VIr4Be3 [Pmmn] / r²SCAN / mean atomic volume: 11.7 Å^3/atom
Bi9Sn8Te9 [C2/m] / r²SCAN+rVV10 / mean atomic volume: 33.1 Å^3/atom
iron diboride [P63/mmc] / r²SCAN / mean atomic volume: 7.6 Å^3/atom [measured: FeB2 (P6/mmm): volume 8.12 Å³/atom (diffraction)]
Tl3SbSe4 [I-43m] / r²SCAN+rVV10 / mean atomic volume: 30.4 Å^3/atom
Ni8Cu3Ga4Sn2Ge2 [R-3m] / r²SCAN / mean atomic volume: 13.4 Å^3/atom
Ba3Ge2Te6 [R-3c] / HSE06 / mean atomic volume: 40.4 Å^3/atom
ThCr2Si2-type SmCo2Si2 / r²SCAN / mean atomic volume: 14.9 Å^3/atom
magnesium orthotitanate [P2/c] / r²SCAN / mean atomic volume: 10.7 Å^3/atom
SrThNi4Ge2As2 [P4/mmm] / r²SCAN / mean atomic volume: 17.4 Å^3/atom
tetragonal lithium indium oxide / HSE06 / mean atomic volume: 10.9 Å^3/atom
La4Bi2MgO4 [Cmce] / r²SCAN / mean atomic volume: 21.3 Å^3/atom
NaBa14GdNi16O32 [Pm] / r²SCAN+U / mean atomic volume: 15.6 Å^3/atom
MgCo2Zn [I4/mmm] / r²SCAN / mean atomic volume: 13.0 Å^3/atom
Al2TaN4H2 [R-3m] / r²SCAN / mean atomic volume: 12.1 Å^3/atom
Ti2W7N10 [P4/mmm] / r²SCAN / mean atomic volume: 11.0 Å^3/atom
YbNb8C6As4 [P2/m] / r²SCAN / mean atomic volume: 14.9 Å^3/atom